- Co$_3$NiAgO$_8$ in R-3m: HSE06 computed direct band gap 1.79 eV
- Li$_2$RuO$_3$ (lithium ruthenate) in P2$_1$/m, double counting: following, bands: r2scan, kelvin: 600: r2SCAN+DMFT at 600 K, paramagnetic band gap of the paramagnetic state from DMFT 0.0 eV, largest long-time local moment (z component, paramagnetic DMFT) 0.56 μ_B, largest unscreened (instantaneous) local moment along one axis within DMFT 1.58 μ_B; vs measured: Li2RuO3 (monoclinic dimerized honeycomb (valence bond crystal), P21/m): band gap = 0.11 eV (single crystal, 300 K, infrared reflectance with Tauc-Lorentz fit)